DFT results

Q: What does r2SCANh give for tetragonal InTe in I4/mcm, #140 (-2.4% biaxial strain in the (100) plane)?
A: The average volume per atom is 32.3 Å³ per atom.
Experimentally, unstrained InTe (Fm-3m) has a volume of 29.22 Å³/atom (diffraction).